According to r2SCAN+rVV10, NaGaSn₇ (space group R3m, No. 160) has a K0 of 43 GPa.
At the r2SCAN level, Cr₃Ru₄Zn (space group Im-3m, No. 229) shows a K0 of 214 GPa.
At the r2SCAN level, β-strontium bromide shows a K0 of 31 GPa.
According to r2SCAN, Mg₂NiTi₅N₈ (space group C2/m, No. 12) has a K0 of 247 GPa.
According to r2SCAN, Mo3MnC2 (space group Pc) has a K0 of 253 GPa.
At the PBEsol level, Y3Fe4Ni2Ge6 (space group I4/mmm) shows a K0 of 134 GPa.
At the r2SCAN+U level, ZnMnO2 (space group Pna21) shows a K0 of 134 GPa.
According to r2SCAN, Cu₄Mn₃FeIn₈O₂₀ (space group Pmm2, No. 25) has a K0 of 166 GPa.
According to r2SCAN, W₄Tc (space group I4/m, No. 87) has a K0 of 320 GPa.
According to r2SCAN, Hf₄CrNi₃As₄ (space group Pm, No. 6) has a K0 of 163 GPa.
Measurements on AgGaS2 (I-42d) find a bulk modulus of 72.2 GPa (average of published measurements). According to r2SCAN, chalcopyrite AgGaS2 (space group I-42d) has a K0 of 68 GPa.
At the r2SCAN level, IrPtInSb (space group Pmn2₁, No. 31) shows a K0 of 152 GPa.
According to r2SCAN, Ti3MoFe4 (space group Im-3m) has a K0 of 129 GPa.
According to r2SCAN, Fe₁₂ThO₂₀ (space group F23, No. 196) has a K0 of 61 GPa.
At the PBEsol level, Fe₃RuAl₈ (space group P4₂/mnm, No. 136) shows a K0 of 163 GPa.
According to r2SCAN, Nb3Mn3C (space group I41md) has a K0 of 149 GPa.
At the r2SCAN level, Ni₂BeSi (space group P2₁, No. 4) shows a K0 of 204 GPa.
In experiments on LaAs (Fm-3m), the bulk modulus is 92 GPa. At the r2SCAN level, rock-salt LaAs (space group Fm-3m) shows a K0 of 70 GPa.
At the r2SCAN level, V₉InSn₂ (space group P-3c1, No. 165) shows a K0 of 114 GPa.
According to r2SCAN+rVV10, LiSrLaAs2 (space group P63mc) has a K0 of 53 GPa.
According to r2SCAN+U, La₂CuAlO₆ (space group R-3, No. 148) has a K0 of 182 GPa.
At the r2SCAN level, AuAl (space group Pnma, No. 62) (spin-paired calculation) shows a K0 of 116 GPa.
According to r2SCAN+rVV10, Li₂InBi (space group Fm-3m, No. 225) has a K0 of 35 GPa.
At the r2SCAN+U level, Lu₂CuMnO₅ (space group P-6m2, No. 187) shows a K0 of 157 GPa.